Calculated properties

With HSE06, we obtain for VRuP (space group F-43m) a theoretical minimum direct band gap of 1.995 eV. With rVV10, we obtain for W3Te5O (space group Cm, no. 8) a theoretical minimum direct band gap of 0.826 eV. With HSE06+D3(BJ), we obtain for Pt2ZrS3Se3 (space group P3m1, no. 156) a theoretical minimum direct band gap of 1.204 eV. Calculations on LaCaNaBr6 (space group P3, no. 143) ((11-20) biaxial strain, ε = -1.5%) with HSE06 yield a theoretical minimum direct band gap of 4.946 eV. Calculations on Mg2CdHgZnTe5 (space group Cm) with PBEsol yield a theoretical minimum direct band gap of 0.967 eV. Calculations on Na2CsSb (space group R-3m, no. 166) with rev-vdW-DF2 yield a theoretical minimum direct band gap of 0.288 eV. Calculations on 2H-WSe2 (space group P63/mmc) (+1% uniaxial strain along [11-20], other dimensions held) with HSE06+D3(BJ) yield a theoretical minimum direct band gap of 1.872 eV. As measured, unstrained WSe2 (2H, P63/mmc) has a smallest direct gap of 1.73 eV. With M08-HX, we obtain for Al3GaSbAs3 (space group R3m, no. 160) a theoretical minimum direct band gap of 3.780 eV. Calculations on TiCaO3 (space group R-3, no. 148) with PBE0 yield a theoretical minimum direct band gap of 6.264 eV. As measured, TiCaO3 (orthorhombic perovskite, Pnma) has a smallest direct gap of 3.5 eV (Gamma-Gamma, approximate). Calculations on Al2Cu2S3Te (space group C2, no. 5) ((100) biaxial strain, ε = +1.5%) with DSH yield a theoretical minimum direct band gap of 2.881 eV. Calculations on ScInCu2O4 (space group C2/m, no. 12) (keeping the Cu2InAlO4 lattice) with GW (G0W0 from HSE06) yield a theoretical minimum direct band gap of 3.522 eV. With HSE06, we obtain for In2ScYN4 (space group C2/m, no. 12) ((001)-plane biaxial strain: +2.4%, cell clamped out of plane) a theoretical minimum direct band gap of 2.818 eV. Calculations on CdInF3 (space group Pm-3m, no. 221) with TASK yield a theoretical minimum direct band gap of 4.943 eV. Calculations on AlGa4Sb4As (space group Imm2, no. 44) with TPSSh yield a theoretical minimum direct band gap of 0.788 eV. With B1WC, we obtain for AgAlTe2 (space group I-42d) a theoretical minimum direct band gap of 2.012 eV. In the lab, AgAlTe2 (I-42d) shows a band gap of 2.27 eV (chalcopyrite, direct). Calculations on Ba3SiO (space group Imma, no. 74) with HISS+SOC yield a theoretical minimum direct band gap of 0.407 eV and a hole effective mass (harmonic mean over directions) of 0.203 m_e. Calculations on Sr2CdO3 (space group P-3m1) (on the lattice of Ca2CdO3) with HSE06 yield a theoretical minimum direct band gap of 4.580 eV. With vdW-DF2, we obtain for SnPdS4 (space group C2/m, no. 12) a theoretical minimum direct band gap of 0.939 eV. With HSE06, we obtain for pseudowollastonite-type SrSiO3 a theoretical minimum direct band gap of 6.498 eV. Calculations on Al2GaN3 (space group I-4m2, no. 119) (uniaxially strained by +0.8% along [100]) with B3LYP yield a theoretical minimum direct band gap of 5.044 eV. Measurements on Al2GaN3 (alloy, P63mc) find a band gap of 4.87 eV (film, optical transmittance and reflectance). Calculations on Ti2Pd2GeSi (space group R3m) (+2.4% biaxial strain in the (0001) plane) with LDA yield a theoretical minimum direct band gap of 1.127 eV. With HSE06, we obtain for ZnSrBaF6 (space group Imm2, no. 44) a theoretical minimum direct band gap of 7.180 eV. Calculations on Al2GaIn3As6 (space group Pmm2, no. 25) (keeping the In3GaAl2Sb6 lattice) with SOGGA11-X yield a theoretical minimum direct band gap of 0.572 eV. Calculations on Na2K3RbAs2 (space group P3m1, no. 156) with HSE06 yield a theoretical minimum direct band gap of 0.682 eV. With LDA, we obtain for Cu2AlGaS4 (space group I-4) a theoretical minimum direct band gap of 1.255 eV. With HSE06, we obtain for hexagonal TiZnO3 a theoretical minimum direct band gap of 4.796 eV. In the lab, it shows a band gap of 3.06 eV. With HSE06, we obtain for Al2SrS4 (space group I422, no. 97) ((110) biaxial strain, ε = -1.6%) a theoretical minimum direct band gap of 4.938 eV, a total energy per atom referenced to zero strain of 3.738 meV atom⁻¹ and a half-trace of the in-plane stress tensor (compression negative) of -1.616 GPa. With r²SCAN, we obtain for Cd2RaSb2 (space group P-3m1, no. 164) (keeping the RaCd2As2 lattice) a theoretical minimum direct band gap of 0.755 eV. Calculations on PbO (space group P2_13, no. 198) (keeping the SnO lattice) with LDA yield a theoretical minimum direct band gap of 2.096 eV. When unstrained PbO (P4/nmm) is measured, the smallest direct gap is 2.84 eV (300 K, optical absorption). With HISS, we obtain for Ca2Na2SeTeF2 (space group P4mm) a theoretical minimum direct band gap of 3.051 eV, a hole effective mass (harmonic mean over directions) of 0.604 m_e, an isotropic shear modulus μ (Hill approximation) of 17.28 GPa, a VRH Young's modulus of 45.92 GPa, a stiffness matrix element C11 of 82.05 GPa and a stiffness matrix element C12 of 20.22 GPa. Calculations on SnCuYSe2S (space group Cc, no. 9) ((100) biaxial strain, ε = +1.2%) with r²SCAN+rVV10 yield a theoretical minimum direct band gap of 1.630 eV. With HSE06, we obtain for PtYLiSi (space group F-43m, no. 216) a theoretical minimum direct band gap of 1.736 eV.